First-principles data

When monoclinic TiZr2SiO8 [C2/m, No. 12] is calculated with r2SCAN, the hole mass (harmonic mean over directions) is 2.044 m_e.

When the (110) facet of rock-salt indium nitride (film 8.2 angstroms in thickness) is calculated with PBEsol, the mean distance to the nearest neighbour is 2.260 Å, the distance between the film's outermost nuclei is 6.513 Å and the shortest distance between two atoms is 2.206 Å.

When a sheet of SbVTe3Se is calculated with PBE (remark: doubtful), the work function is 4.97 eV.

We ran r2SCAN+D3(BJ)-ATM on Sc3In2Ga3BAl3N12 [P3] and found that its electron effective mass is 0.27 electron masses.

When the (11-20) surface of In2Ga3PAs4 [R3m] (8.2 Å film) is calculated with r2SCAN+D3(BJ), the electron affinity is 3.85 eV.

We ran PBEsol on monoclinic Sb4Se2STe3 [Cm, No. 8] and found that its density is 6.279 g/cm³, its mean distance to the nearest neighbour is 2.750 Å, its lattice constant a is 18.32 Å, its lattice constant b is 4.171 Å, its lattice constant c is 7.414 Å and its β of the conventional cell is 98.23 °.

We ran PBE on monoclinic Mg2SnSiN4 [C2, No. 5] and found that its lattice constant a is 10.14 Å, its lattice constant b is 4.743 Å and its lattice constant c is 9.368 Å.

We ran PBEsol on Al2Ga2P3As [Amm2] and found that its highest zone-centre vibration of the computed cell is 433.5 cm⁻¹ and its energy of mixing from Ga4P3As and Al4P3As in the Amm2 structure is 4.195 meV/atom.

When the (100) facet of monoclinic Te2Se [C2, No. 5] (film 10.8 angstroms in thickness) is calculated with PBE+D3, the theoretical band gap is 0.70 eV.

We ran SevenNet-0 (machine-learned potential) on trigonal ordered Sn0.2Si0.3Ge0.5 [P3m1, No. 156] and found that its shear modulus (Hill average) is 15.79 GPa, its Young's modulus (Hill average) is 43.33 GPa, its elastic constant C11 is 78.13 GPa, its elastic constant C12 is 43.20 GPa, its elastic constant C13 is 41.86 GPa and its elastic constant C33 is 99.73 GPa.

We ran LDA on the (010) surface of PdNiSi2 [P21/m] (10.1 Å film) and found that its surface energy is 1.94 J/m².

We ran PBEsol on hcp copper [P63/mmc, No. 194] (biaxially strained by +2% in the (0001) plane) and found that its density of states within about 0.4 eV of the Fermi level is 0.318 states/eV per atom.

We ran HSE06@PBE on the (10-10) facet of cadmoselite (cadmium selenide) (film 3.7 angstroms in thickness) and found that its theoretical band gap is 2.54 eV. When bulk CdSe (α, P63mc) is measured, the band gap is 1.74 eV (298 K).

We ran LDA on a (001)-oriented slab of aluminum arsenide (AlAs) (roughly 8 Å in thickness, outermost Al sites occupied by Sb) and found that its density of states within about 0.2 eV of the Fermi level is 0.403 states/eV per atom.

We ran HSE06 on a freestanding sheet of In2Sb2Te3Se3 (remark: doubtful: it includes the strain energy of another functional's geometry) and found that its energy of mixing from InSbTe3 and InSbSe3 as such sheets is 17.50 meV/atom.

When a freestanding sheet of alpha-germanium selenide (3 monolayers) is calculated with PBE0@PBE, the theoretical band gap is 2.02 eV. Experiment gives GeSe (Pnma) a band gap of 1.26 eV (nanostructure, 4 layers, diffuse reflectance).

When hexagonal Nb4VSe8 [P63/mmc, No. 194] is calculated with r2SCAN, the formation energy is -1.09 eV per atom.

When the (110) facet of orthorhombic Mo2CoNi [Pmmm, No. 47] (film 6.5 angstroms in thickness) is calculated with PBE, the work function is 4.93 eV.

When the (11-20) surface of LiAgCl2 [R3m] (6.0 Å film) is calculated with vdW-DF-cx, the ionization energy is 6.57 eV.

We ran PET-OMat-S (machine-learned potential) on the neutral hydrogen vacancy (V_H) in B1 lithium hydride (54-atom cell, Li-rich growth conditions) and found that its formation energy is 0.37 eV.

We ran RPBE on a neutral aluminum antisite on the gold site (Al_Au) in delafossite AuAlO2 [R-3m, No. 166] (calculated in a cell of 28 atoms) and found that its density of states within about 0.4 eV of the Fermi level is 0.096 states/eV per atom.

We ran r2SCAN on the (10-10) facet of L11 NiCu [R-3m, No. 166] (film 5.0 angstroms in thickness) and found that its surface energy is 2.28 J/m².

We ran PBEsol on the (010) facet of orthorhombic WGeSi [Cmcm, No. 63] (film 16.1 angstroms in thickness) and found that its theoretical band gap is 0.00 eV.

When a (001)-oriented slab of tungsten disilicide (WSi2) (roughly 12 Å in thickness, outermost Si sites occupied by Ge) is calculated with PBE+SOC, the density of states within about 0.2 eV of the Fermi level is 0.626 states/eV per atom.

When a neutral Al vacancy (site 4 of 5) in WMoAl10 [P312] (36-atom cell, from the pure elements) is calculated with PBEsol, the formation energy is 2.04 eV.

When a tantalum atom occupying a niobium lattice site (Ta_Nb) (site 1 of 2) in orthorhombic NbTiSiGe [Pmmm, No. 47] (25% Ta-doped) is calculated with rSCAN, the density of states within about 0.4 eV of the Fermi level is 0.455 states/eV per atom.

We ran PET-OMat-S (machine-learned potential) on Co3Cu [P-6m2] and found that its formation energy is 0.07 eV per atom.

When high-temperature tetragonal niobium oxyphosphate is calculated with PBE, the lattice constant a is 6.481 Å and the lattice constant c is 4.192 Å.

When a sheet of Hf2ZrS6 [C2/m] (2 layers) is calculated with PBE0@PBE, the ionization energy is 7.20 eV.

When the neutral aluminum vacancy (V_Al) in cubic triiron aluminide (Fe3Al) [Fm-3m, No. 225] (calculated in a cell of 32 atoms) is calculated with PBE, the density of states within about 0.4 eV of the Fermi level is 0.863 states/eV per atom, the spin polarisation near the Fermi level is -28.70 %, the net spin moment of the cell is 50.59 μB and the largest spin moment on one atom is 2.431 μB.

When a neutral B interstitial in PdCrO2 [C2/m] (32-atom cell, from the pure elements) is calculated with LDA, the formation energy is 1.11 eV.

When β-silicon nitride [P63/m, No. 176] is calculated with MACE-MPA-0 (machine-learned potential), the volume is 10.6 Å³ per atom. In experiments on Si3N4 (P63/m), the volume is 10.40 Å³/atom (295 K, diffraction).